DFT results

strontium magnesium vanadium oxide (SrMgVO4) (space group No. 107), under 15 GPa pressure
functional: MACE-MPA-0 (machine-learned potential)
volume: 11 Å³ per atom

ordered Mg0.25Cd0.5Zn0.25Te (space group No. 8), +2% biaxial strain parallel to (001)
functional: PBE0@PBE
calculated smallest direct gap: 2.230 eV

TlMgLaMoO6 (space group F-43m), on the lattice of KMgLaMoO6
functional: HSE06@PBE
calculated smallest direct gap: 2.846 eV

t-selenium, under 1 GPa pressure
functional: DFT-PBE
calculated band gap: 0.7 eV
experiment: Se (hexagonal selenium, P3121) at ambient pressure: band gap = 1.8 eV (quoted experimental value)

SnBiInTe4, sheet, -0.75% biaxial strain in its plane
functional: HSE06@PBE
remark: doubtful
electron affinity: 4.4 eV

scandium niobate (space group No. 65), uniaxial [100] strain of +0.75%
functional: DFT-PBE
volume: 12 Å³ per atom

bcc indium
functional: DFT-PBEsol
lattice constant a: 3.705 Å
density: 7.495 g/cm³
mean distance to the nearest neighbour: 3.209 Å
experiment: In (distorted fcc, I4/mmm): density = 7.3 g/cm³

double perovskite TaBa2ScO6, P4/mmm chemical order, 100% hetero-pairs
functional: DFT (r2SCAN)
formation energy: -3.5 eV per atom